compound & space group & system & theory & remark & atomic volume [Å3/atom] & experimental value \\
\hline
orthorhombic TaNbP₂ & No. 44 & - & PW91 & - & 16.0 & - \\
rhombohedral Pb₂CGe & No. 160 & - & PET-OMat-S (machine-learned potential) & - & 26.1 & - \\
trigonal CdCo₂O₃ & No. 156 & - & PET-OMat-S (machine-learned potential) & not the ground state & 13.7 & - \\
monoclinic WTi₃Si₂Ge₂ & No. 6 & ε_biax = -3.6% in the (001) plane & PBEsol & - & 14.4 & - \\
FePtNi6 & Fm-3m & -1.5% uniaxial strain along [111] & PBEsol & - & 11.1 & - \\
monoclinic PtPdSe₄ & No. 14 & +3% uniaxial strain parallel to [010] & rev-vdW-DF2 & - & 22.7 & - \\
Al3InGa2N6 & P3m1 & - & PET-OMAD-S (machine-learned potential) & - & 11.6 & - \\
cubic nickel chromite (NiCr₂O₄) & No. 227 & - & rigid-ion Morse (force field) & - & 10.5 & volume = 10.24 Å³/atom (302 K, diffraction) \\
tetragonal Pb₅S₃Te₂ & No. 139 & - & rev-vdW-DF2 & - & 31.2 & - \\
Mn3Rh3Sn2 & P4mm & - & PBEsol & - & 14.6 & - \\
Ga2AlAs3 & I-4m2 & - & SevenNet-0 (machine-learned potential) & - & 23.7 & - \\
rhombohedral antimony triselenide & - & - & LDA & - & 26.3 & Sb2Se3 (Pnma): volume = 27.09 Å³/atom (diffraction) \\
cubic ZrSn₃C₄ & No. 215 & - & r²SCAN & - & 16.3 & - \\
triclinic W₂NbAl₉ & No. 2 & - & PBE & - & 15.5 & - \\
hexagonal Ca₅ZnO₆ & No. 187 & - & rigid-ion Morse (force field) & - & 16.0 & - \\
rhombohedral AlBNAs & No. 160 & - & PET-MAD-S 1.6 (machine-learned potential) & - & 12.4 & - \\